1. La$_9$ThAl$_2$N$_5$ (P4/mmm): GGA-PBEsol surface energy of the lowest termination of the easiest face 0.73 J/m²
2. marcasite iron ditelluride (Pnnm): r²SCAN volume 21.2 Å³ per atom; vs observed: volume 21.44 Å³/atom (diffraction)
3. Mn$_2$NiPd$_5$ (Cmmm): r²SCAN formation energy -0.32 eV per atom
4. ZnIn10Al8SiP20 (P1): derived from HSE06, and from the study of doping limits (r²SCAN+rVV10, against HSE06's band edges) span between the two doping limits 0.63 eV
5. Li2ZnTi21Se42I (R3), scheme: MBD-FI, parts: layers: HSE06 without dispersion (on r²SCAN+rVV10's structures) exfoliation energy in HSE06 without a dispersion term -0.1 meV/Å²
6. AgCdZnAlS$_4$ (I-4): r²SCAN+rVV10 volume 21.4 Å³ per atom
7. Li5AlO4 (Pmmn): DD-RSH-CAM calculated band gap 9.30 eV
8. Rb$_4$NaVWO$_4$F$_8$ (Cm): derived from HSE06, and from the study of self-trapping (r²SCAN+rVV10, with the carrier's self-interaction removed), with any spin-orbit correction calculated band gap, with any spin-orbit shift, less the depth of the self-trapped hole's level 2.15 eV
9. CaYScHfO6 (Pc): HSE volume 12.5 Å³ per atom
10. NaSi$_2$As$_3$ (P4$_2$/nmc): r²SCAN volume 24.4 Å³ per atom
11. VCrFeCo$_3$ (P3m1): r²SCAN shear modulus 118 GPa, Young's modulus 293 GPa
12. NiVO$_3$ (P-1): r²SCAN density 5.42 g/cm³, energy above competing phases 21 meV/atom
13. CrB-type HfPt: r²SCAN density 16.72 g/cm³, energy above competing phases -141 meV/atom, cohesive energy 7.28 eV/atom, states at Fermi level 0.40 per eV per atom
14. Pb3Hf2O10 (Pca21), (100) surface: r²SCAN ionization energy 7.32 eV
15. PbZn$_6$Pd$_7$F$_{42}$ (R-3): r²SCAN0 volume 12.4 Å³ per atom
16. PbZn(BO$_3$)$_2$ (P2/c): r²SCAN+rVV10 volume 10.1 Å³ per atom
17. Gd$_4$Cr$_4$SiO$_{20}$ (I4$_1$/amd): r²SCAN bulk modulus 101 GPa
18. Ca2Cd2As2Se (R-3m): HSE calculated band gap 1.69 eV
19. Li$_2$Mg$_8$InGaO$_{12}$ (C2/m): r²SCAN+rVV10 formation energy -2.69 eV per atom
20. Bi$_2$MgO$_4$ (P4$_2$/mbc): HSE calculated least direct gap 3.49 eV, calculated band gap with spin-orbit coupling 3.35 eV, density 7.39 g/cm³, energy above competing phases 8 meV/atom
21. X1-Tb$_2$SiO$_5$: HSE volume 12.6 Å³ per atom
22. Zr$_2$SnN (P6$_3$/mmc): r²SCAN bulk modulus 148 GPa
23. monoclinic sodium cobalt silicate: r²SCAN+U bulk modulus 83 GPa
24. Ag$_2$SeO$_4$ (silver selenate) (Fddd), (111) slab: r²SCAN surface energy 0.30 J/m²